{"compound": "3R-CuScO₂", "experiment": "optical gap = 3.88 eV (3-layer polytype, powder, UV-vis absorption spectra)", "method": "HSE06 hybrid DFT", "calculated minimum direct energy gap [eV]": 3.65}
{"compound": "potassium scandium tin sulfide KScSnS₄", "space_group": "C2/m", "method": "HSEsol", "calculated minimum direct energy gap [eV]": 2.20, "theoretical density [g/cm³]": 3.06}
{"compound": "ordered LiCaGa₀.₅Al₀.₅N₂", "space_group": "P2₁", "method": "HSE06 hybrid DFT", "calculated minimum direct energy gap [eV]": 4.00, "calculated electronic band gap Eg with SOC included [eV]": 3.87}
{"compound": "zirconium chloride ZrCl₂", "space_group": "P6₃/mmc", "method": "HSE06 hybrid DFT", "calculated minimum direct energy gap [eV]": 2.01}